Simulation summary

Calculations on BaGdAuSe$_3$ [Cmcm] with r2SCAN+rVV10 yield an average volume per atom of 26.7 Å³ per atom. When it is measured, the volume is 26.25 Å³/atom (diffraction).

With DFT (r2SCAN), we obtain for AgZn$_3$(CO$_3$)$_4$ [C2] an average volume per atom of 10.2 Å³ per atom.

Calculations on La$_3$Ni$_2$Ir$_7$ [R$\bar{3}$m] with DFT (r2SCAN) yield an average volume per atom of 17.7 Å³ per atom.

With DFT (r2SCAN), we obtain for MnNi6Zn3 [P21/m] an average volume per atom of 11.5 Å³ per atom.

With r2SCAN+rVV10, we obtain for BaPtAs$_2$ [Cm] an average volume per atom of 25.9 Å³ per atom.

With DFT (r2SCAN), we obtain for Pd15InSn4 [P4/mmm] an average volume per atom of 16.0 Å³ per atom.

Calculations on BaCa$_2$MgPd [P4/mmm] with DFT (r2SCAN) yield an average volume per atom of 34.5 Å³ per atom.

With r2SCAN+rVV10, we obtain for LiLa$_5$Te$_8$ [I$\bar{4}$] an average volume per atom of 31.9 Å³ per atom.